- MnCoPt2Ni2 [P2/m]: PBEsol lattice parameter a 4.409 angstrom, b 2.667 angstrom, unit-cell edge length c 6.348 angstrom, density 13.83 g/cm³, mean nearest-neighbor separation 2.551 angstrom, cell angle beta (conventional cell) 92.06 °
- LaPd2Al2 [P4/nmm]: PBEsol lattice parameter a 4.392 angstrom, unit-cell edge length c 9.976 angstrom, density 7.003 g/cm³, mean nearest-neighbor separation 2.664 angstrom, minimum distance from Al to its nearest neighbors 2.483 angstrom, distance from Al to its farthest first-shell neighbor 2.542 angstrom; vs lab value: a = 4.439, c = 9.915 Å (tetragonal CaBe2Ge2 type, powder X-ray diffraction)
- LaMnPtGe2 [I-4m2], -2% biaxial strain in the (001) plane: PBEsol lattice parameter a 4.126 angstrom, unit-cell edge length c 10.75 angstrom, density 9.697 g/cm³, mean nearest-neighbor separation 2.628 angstrom, minimum distance from Mn to its nearest neighbors 2.486 angstrom, distance from Mn to its farthest first-shell neighbor 2.488 angstrom
- GaAlPSb [P2/m]: r²SCAN lattice parameter a 7.165 angstrom, b 4.120 angstrom, unit-cell edge length c 7.181 angstrom, density 4.133 g/cm³, mean nearest-neighbor separation 2.462 angstrom, cell angle beta (conventional cell) 109.0 °
- Ga2As2Se3Te3 [P2/m], +0.5% uniaxial strain along [010]: r²SCAN lattice parameter a 6.728 angstrom, b 3.930 angstrom, unit-cell edge length c 10.06 angstrom, density 5.808 g/cm³, mean nearest-neighbor separation 2.668 angstrom, minimum distance from Te to its nearest neighbors 2.710 angstrom
- Al2SnSe [I-42d]: r²SCAN lattice parameter a 5.963 angstrom, unit-cell edge length c 12.08 angstrom, density 3.892 g/cm³, mean nearest-neighbor separation 2.578 angstrom
- VMo2S4 [C2/m]: r²SCAN lattice parameter a 12.94 angstrom, b 3.260 angstrom, unit-cell edge length c 5.989 angstrom, density 5.341 g/cm³, mean nearest-neighbor separation 2.407 angstrom, cell angle beta (conventional cell) 114.0 °
- BeAg2SnSe4 [I-42m], +2% biaxial strain in the (001) plane: r²SCAN lattice parameter a 5.666 angstrom, unit-cell edge length c 12.40 angstrom, density 5.502 g/cm³, mean nearest-neighbor separation 2.414 angstrom, minimum distance from Sn to its nearest neighbors 2.592 angstrom, distance from Sn to its farthest first-shell neighbor 2.592 angstrom
- Ca3Al2P4 [C2/c]: r²SCAN lattice parameter a 12.64 angstrom, b 9.824 angstrom, unit-cell edge length c 6.460 angstrom, density 2.468 g/cm³, mean nearest-neighbor separation 2.526 angstrom, cell angle beta (conventional cell) 90.36 °; vs lab value: density 2.474 g/cm³ (monoclinic, 200 K, calculated from X-ray cell)
- Mg6Si2NF [Fm-3m], +1.6% biaxial strain parallel to (111): r²SCAN lattice parameter a 8.592 angstrom, density 2.462 g/cm³, mean nearest-neighbor separation 2.273 angstrom, minimum distance from Si to its nearest neighbors 3.010 angstrom, distance from Si to its farthest first-shell neighbor 3.062 angstrom, lattice strain Δd/d0 of the (111) planes -0.785 %
- Zr2RuGe2 [P4/mbm], -1% uniaxial strain along [110]: r²SCAN lattice parameter a 6.447 angstrom, unit-cell edge length c 4.184 angstrom, density 8.190 g/cm³, mean nearest-neighbor separation 2.581 angstrom, minimum distance from Zr to its nearest neighbors 2.706 angstrom, distance from Zr to its farthest first-shell neighbor 3.380 angstrom
- Co3RuNi4Si4 [P-1], -2% biaxial strain parallel to (100): r²SCAN lattice parameter a 6.336 angstrom, b 6.159 angstrom, unit-cell edge length c 7.713 angstrom, density 8.097 g/cm³, mean nearest-neighbor separation 2.272 angstrom, minimum distance from Si to its nearest neighbors 2.242 angstrom